Simulation summary

According to DFT (PBEsol), rhombohedral intermetallic Ca2Au3Ga (#166) (on the lattice of Ca2Pd3Ga) has a bulk modulus B0 of 137 GPa.
At the optB88-vdW+SOC level, Co4Ga (I4/m) (-3.6% biaxial strain in the (001) plane) shows a magnetic moment per atom of 1.0 μ_B/atom.
At the r²SCAN+D3(BJ) level, H8TiN2F6 (P-3m1) (at 2 GPa) shows a median optical excitation energy of 12.39 eV.
According to DFT (PBEsol), tetragonal iron thallium nitride (Fe7TlN2) (#123) has a density of electronic states g(E) within roughly 0.2 eV on either side of the Fermi level of 0.931 states/eV per atom, a spin polarization P close to the Fermi level of -45.52 %, a highest spin moment of any atom of 2.787 Bohr magnetons, a MAE (positive for easy axis) of 0.046 meV per atom, a magnetocrystalline anisotropy constant K (K > 0 for an easy axis) of 0.679 MJ/m³ and an orbital moment m_orb of the most strongly magnetic element of 0.053 Bohr magnetons.
According to SevenNet-l3i5+D3(BJ) (machine-learned potential), monoclinic C4H16Cl4FeN2 (#14) (at 1 GPa) has a volume per atom of 10 Å³/atom. In experiments on C4H16Cl4FeN2 (P21/c) at ambient pressure, the volume is 11.92 Å³/atom (173 K, diffraction).
According to SCAN, zeta′-Au5Sn has a density of electronic states g(E) within roughly 0.2 eV on either side of the Fermi level of 0.273 states/eV per atom.
According to r²SCAN+D3(BJ), monoclinic Pt2S2SeTe (#11) (at 1 GPa) has a volume per atom of 20 Å³/atom.
According to DFT (PBEsol), tetragonal intermetallic Fe5GaAl2 (#123) has a cell length a of 5.638 angstrom, a c of 5.641 angstrom, a density ρ of 7.464 g/cm3 and an average nearest-neighbor distance of 2.440 angstrom.
At the HSEsol level, orthorhombic Fe4Si3Ge3 (#21) shows a theoretical bandgap of 0.8 eV.
According to SevenNet-0 (machine-learned potential), trigonal barium lead sulfide (Ba2PbS3) (#164) has a volume per atom of 31 Å³/atom.
According to PET-OMat-S (machine-learned potential), hexagonal intermetallic NbNi7 (#187) has a lowest zone-center optical phonon frequency (negative if imaginary) of 116.8 cm-1.
According to vdW-DF-cx, orthorhombic GeBi2S2Te2 (#44) has a volume per atom of 30 Å³/atom.
According to r2SCAN meta-GGA, K9NTe3 (Pm-3m) has a theoretical minimum direct band gap of 0.448 eV.
At the r2SCAN meta-GGA level, cubic barium ruthenium cadmium oxide (Ba2RuCdO6) (#225) (on the lattice of Ba2RuZnO6) shows an average nearest-neighbor distance of 2.103 angstrom and a mean distance between the cadmium site and the 6 closest atoms of 2.154 angstrom.
At the MACE-MPA-0 (machine-learned potential) level, tetragonal intermetallic Ti7Ni (#139) shows an isotropic shear modulus μ (Hill approximation) of 27.37 GPa, an E_VRH of 76.02 GPa, a single-crystal elastic constant C11 of 151.4 GPa, a single-crystal elastic constant C12 of 93.26 GPa, a single-crystal elastic constant C13 of 102.2 GPa and a single-crystal elastic constant C33 of 127.5 GPa.
At the HSE06+D3 level, triclinic C6H5BrN2 (#2) shows a theoretical bandgap of 3.0 eV.
According to LDA+U, rhombohedral strontium cobalt fluoride (SrCoF6) (#166) has a magnetic moment per atom of 0.6 μ_B/atom.
According to PBEsol+D3, famatinite Cu3SbS4 (I-42m) (+1% uniaxial strain along [001]) has a density of electronic states g(E) within roughly 0.2 eV on either side of the Fermi level of 0.209 states/eV per atom.
At the MACE-MPA-0 (machine-learned potential) level, monoclinic Pb2Sb2Te3S2 (#8) (remark: without LO-TO splitting) shows a top zone-centre optical mode of 239 cm-1.
According to SevenNet-l3i5 (machine-learned potential), BaNiPdP4 (I-4m2) (-1.5% uniaxial strain along [100]) has a strain energy per atom of 1.245 meV per atom and a σ (uniaxial, tension positive) of -1.379 GPa.
According to DFT (PBEsol), rhombohedral thallium gallium fluoride (TlGaF6) (#148) (+1.5% biaxial strain in the (0001) plane) has a volume per atom of 14 Å³/atom.
According to SevenNet-0 (machine-learned potential), Nb7Mo (P4/mmm) has a lowest zone-center optical phonon frequency (negative if imaginary) of 34.44 cm-1.
According to r²SCAN+D3(BJ), 3R-TaS2 (-0.5% biaxial strain in the (0001) plane) has a volume per atom of 19 Å³/atom. As measured, unstrained TaS2 (Fmm2) has a volume of 35.06 Å³/atom (diffraction).
At the DFT (PBEsol) level, tetragonal PbCdSTe (#119) shows a heat of formation of -0.3 eV atom⁻¹.